Computed values

Task: estimate the DFT-r2SCAN result for monoclinic Ti3Fe5P4 in Pm.
Answer: mean atomic volume 12.2 Å^3/atom

Experimentally, SrAu2 (Imma) has a volume of 24.15 Å³/atom (diffraction).
Q: What does DFT-r2SCAN give for SrAu2 in P6/mmm?
A: The mean atomic volume is 25.4 Å^3/atom.

Q: What does DFT-r2SCAN give for tetragonal SrAg5F8 in I-4m2?
A: The mean atomic volume is 14.9 Å^3/atom.

Q: What does DFT-r2SCAN give for tetragonal SrMg4Au5 in P4/mmm?
A: The mean atomic volume is 19.3 Å^3/atom.